First-principles data

Task: estimate the rMS-RPBEl result for BaPdRuSi2 [#119].
Answer: energy of formation -0.62 eV/atom

Q: What does PBEsol give for half-Heusler TmPtSb?
A: The density of states within about 0.4 eV of the Fermi level is 2.467 states/eV per atom, the spin polarisation near the Fermi level is -83.33 % and the largest spin moment on one atom is 1.515 μB.

Q: What does PBEsol give for YScC3N6 [#11] ((2,2) superlattice)?
A: The onset of strong absorption (10 per μm) is 3.223 eV, the reflectance at 589 nm is 20.63 %, the refractive index at 589 nm is 2.664, the extinction coefficient at 589 nm is 0.000, the refractive index at 193 nm is 1.816 and the extinction coefficient at 193 nm is 1.282.

Task: estimate the LDA result for MgVIrZn [#216].
Answer: Poisson's ratio (Hill average) 0.356, longitudinal speed of sound in a polycrystal 5.014 km/s, transverse speed of sound in a polycrystal 2.369 km/s and elastic Debye temperature 331.9 K

Task: estimate the PBEsol result for RbNdS2 [#166].
Answer: lattice constant a 4.142 Å, lattice constant c 22.62 Å, density 4.355 g/cm³, mean distance to the nearest neighbour 2.935 Å and mean distance from Nd to its 6 nearest neighbours 2.808 Å
Experimentally, it has a = 4.189, c = 22.89 Å (Guinier powder diffraction).

Q: What does OFR2 give for Ni2Cu [#164] (remark: doubtful: it includes the strain energy of another functional's geometry)?
A: The energy of formation is 0.02 eV/atom.

Task: estimate the AFQMC result for InSeS [#12].
Answer: cohesive energy 3.328 eV/atom

Task: estimate the HSE06 result for BaLaCuS3 [#11].
Answer: energy of formation -1.91 eV/atom

Q: What does PBEsol+DMFT give for Ti2Cu3Ag3 [#11] ((2,2) superlattice)?
A: The largest lasting moment of a d shell in the paramagnet is 0.423 μB, the largest instantaneous moment of a d shell is 1.747 μB and the mass enhancement of the quasiparticles is 1.281.

Task: estimate the HSE06 result for Nb2C [#164].
Answer: calculated band gap 0.00 eV
Measurements on NbC0.5 (alloy, orthorhombic) find a band gap of 0 eV (a metal, no gap).

Q: What does optPBE-vdW give for Nb2Cd3Ir3 [#166] ((2,2) superlattice)?
A: The volume is 17.5 Å³/atom.

Q: What does r2SCAN give for LiScS2 [#156]?
A: The density is 2.640 g/cm³, the mean distance to the nearest neighbour is 2.596 Å, the lattice constant a is 3.680 Å, the lattice constant c is 12.45 Å and the mean distance from Li to its 6 nearest neighbours is 2.687 Å.

Task: estimate the HSE06 result for La2AgAuO4 [P-1] (1 + 1 superlattice).
Answer: density 7.331 g/cm³, mean distance to the nearest neighbour 2.224 Å, lattice constant a 3.851 Å, lattice constant b 4.440 Å, lattice constant c 8.577 Å and mean distance from Au to its 2 nearest neighbours 2.020 Å

Q: What does r2SCAN give for YbPt2As2 [#69] (remark: doubtful: the average over energy may be far from the value at the Fermi level itself, and can even change the other way)?
A: The density of states within about 0.4 eV of the Fermi level is 2.001 states/eV per atom.

Q: What does r2SCAN give for VAu2 [#71] (remark: doubtful: it relaxed to a cell whose proportions differ from the given one's by over 8%)?
A: The density of states within about 0.4 eV of the Fermi level is 0.645 states/eV per atom, the spin polarisation near the Fermi level is 51.12 % and the largest spin moment on one atom is 2.068 μB.

Task: estimate the LDA result for CuSbTe2 [R-3m] (remark: doubtful: it includes the strain energy of another functional's geometry).
Answer: energy of formation 0.40 eV/atom

Task: estimate the OFR2 result for ScSbIn2O6 [R3] (2 + 2 superlattice).
Answer: energy of formation -2.00 eV/atom

Task: estimate the PBEsol result for beta-V2N [P-31m].
Answer: volume 10.2 Å³/atom

Q: What does MS-B86bl give for Cd2HfAlPd4 [#123] ((1,1) superlattice) (remark: doubtful: it includes the strain energy of another functional's geometry)?
A: The energy of formation is -0.61 eV/atom.

Q: What does r2SCAN+D3(BJ) give for Zn2SeS [P-4m2] (1 + 1 superlattice)?
A: The volume is 20.8 Å³/atom.

Task: estimate the PET-OMAD-S (machine-learned potential) result for Au2InSn [#187] ((3,3) superlattice).
Answer: energy of formation -0.22 eV/atom

Task: estimate the HSE06 result for Ag2SiTeSe2 [#36].
Answer: volume 26.9 Å³/atom

Task: estimate the r2SCAN result for chalcopyrite CuGaSe2.
Answer: mean electron mass 0.08 m_e

Task: estimate the HISS result for Ta4Nb2Mo3W3 [#166] ((1,1) superlattice).
Answer: volume 17.3 Å³/atom

Q: What does PET-OMat-S (machine-learned potential) give for Pt10SnPb [#51] ((2,2) superlattice)?
A: The volume is 16.6 Å³/atom.

Q: What does MACE-MPA-0 (machine-learned potential) give for Pd6CuAuIn2 [#5] ((1,1) superlattice)?
A: The elastic Debye temperature is 246.0 K.

Task: estimate the PET-OMAD-S (machine-learned potential) result for CsSbS2 [#160].
Answer: energy of formation -0.70 eV/atom

Task: estimate the optB88-vdW result for AgIn2 [#194].
Answer: volume 23.5 Å³/atom
Experimentally, AgIn2 (I4/mcm) has a volume of 22.17 Å³/atom (diffraction).

Task: estimate the r2SCAN result for SrNi2Ge [#59] (remark: doubtful: the average over energy may be far from the value at the Fermi level itself, and can even change the other way).
Answer: density of states within about 0.4 eV of the Fermi level 0.475 states/eV per atom

Task: estimate the PBEsol result for LaZrScSi [#38] ((1,1) superlattice).
Answer: volume 23.7 Å³/atom

Task: estimate the LDA result for ZrNb2MoS8 [#8].
Answer: density of states within about 0.4 eV of the Fermi level 0.567 states/eV per atom

Q: What does PBEsol give for SrPbH2O2ClBr [P3m1] (2 + 2 superlattice)?
A: The onset of strong absorption (10 per μm) is 3.775 eV, the reflectance at 589 nm is 13.40 %, the refractive index at 589 nm is 2.155, the extinction coefficient at 589 nm is 0.000, the refractive index at 193 nm is 2.171 and the extinction coefficient at 193 nm is 1.093.